Crystal; Symmetry; System; lab value; Theory; Remark; Top optical phonon [cm-1]
ε-FeSi; P213; -; highest zone-centre phonon 436 cm⁻¹ (cubic B20, Raman scattering); DFT-PBEsol; without LO-TO splitting; 482
ScBiO2Te; I4mm; -; -; DFT-PBE; without LO-TO splitting; 457
BaCaMg4P4; P2/m; -; -; PET-OMat-S (machine-learned potential); without LO-TO splitting; 332
hexagonal perovskite CsMgCl3; -; -0.5% biaxial strain in the (0001) plane; -; DFT-PBE; without LO-TO splitting; 362
tetragonal WSi2; I4/mmm; -3.6% biaxial strain in the (001) plane, other dimensions held; WSi2 (I4/mmm): highest zone-centre phonon 450 cm⁻¹ (film, Raman scattering); WC; "doubtful: differences from other cells or methods may come from unequal k-meshes, smearings or other settings; without LO-TO splitting"; 464
GeSc2SeTe3; Imm2; -; -; SevenNet-0 (machine-learned potential); without LO-TO splitting; 181
VAl2; P6/mmm; -; -; DFT (r2SCAN); without LO-TO splitting; 414
Ga3PAs2; Imm2; -0.75% uniaxial strain along [001]; -; GFN1-xTB (tight binding); without LO-TO splitting; 309
RbAgO; P4/nmm; -; -; DFT (LDA); without LO-TO splitting; 600
MgPbSn2O6; R3; -; -; MACE-MPA-0 (machine-learned potential); without LO-TO splitting; 604
B2 CoFe; Pm-3m; -; -; PET-OMat-S (machine-learned potential); without LO-TO splitting; 240
Li2NbBiO6; R-3; +1.5% biaxial strain in the (0001) plane; -; DFT-PBE; without LO-TO splitting; 710
ZrNBr; Pmmn; on the lattice of ZrNI; -; PBE+D3(BJ); without LO-TO splitting; 623
tetragonal rutile SnO2; -; +2.4% biaxial strain in the (110) plane, other dimensions held; unstrained SnO2 (rutile, P42/mnm): highest zone-centre phonon 779.5 cm⁻¹ (powder, 80 K, Raman spectroscopy); DFT-PBE; without LO-TO splitting; 643
YTe; P-6m2; +0.75% biaxial strain in the (0001) plane; -; MACE-MPA-0 (machine-learned potential); without LO-TO splitting; 141
Sb2SeTe2; -; sheet; -; DFT-PBEsol; without LO-TO splitting; 186
GaAs; -; -; highest zone-centre phonon 268.2 cm⁻¹ (far-infrared ellipsometry); optB88-vdW; without LO-TO splitting; 252
ZrO2; Fm-3m; on the lattice of CeO2; unstrained ZrO2 (monoclinic, P21/c): highest zone-centre phonon 757 cm⁻¹ (highest Raman-active mode, Raman spectroscopy); SCAN; "doubtful; without LO-TO splitting"; 403
wurtzite InSb; P63mc; -; InSb (zincblende, F-43m): highest zone-centre phonon 179.6 cm⁻¹ (300 K, polarized micro-Raman); PET-OMAD-S+D3(BJ) (machine-learned potential); without LO-TO splitting; 183
Ba2ScTaO6; P4/mmm; -3.6% biaxial strain in the (001) plane, other dimensions held; -; DFT (r2SCAN); without LO-TO splitting; 758
CaGa2P2; P63/mmc; at 1 GPa; -; PET-OMAD-S (machine-learned potential); without LO-TO splitting; 313
YScIn2N4; Pmmm; +3% uniaxial strain along [001], other dimensions held; -; DFT-PBEsol; without LO-TO splitting; 533
Zn2SSe; P3m1; +1% biaxial strain in the (0001) plane; -; DFT (r2SCAN); without LO-TO splitting; 302
BaPbSn2O6; Pmm2; -; -; SevenNet-0 (machine-learned potential); without LO-TO splitting; 632
cubic PbTiO3; Pm-3m; -; PbTiO3 (tetragonal perovskite, P4mm): highest zone-centre phonon 626.8 cm⁻¹ (ceramic, 300 K, unpolarised Raman); DFT-PBEsol; without LO-TO splitting; 487
GaS; -; sheet, on the lattice of GaSe; -; DFT (LDA); without LO-TO splitting; 339
RuNiGe2; P4/mmm; +3% biaxial strain in the (001) plane; -; DFT-PBE; without LO-TO splitting; 244
ZnI2; -; sheet; -; PBEsol+D3(BJ)+SOC; without LO-TO splitting; 220
Cs2RbInF6; Fm-3m; -; -; DFT-PBEsol; without LO-TO splitting; 492
AlBN2; P3m1; -; -; DFT-PBEsol; without LO-TO splitting; 1020
PdCuCoSn; Pmm2; -; -; PET-OMat-S (machine-learned potential); without LO-TO splitting; 216
AlB2-type VB2; P6/mmm; -; -; DFT (r2SCAN); without LO-TO splitting; 939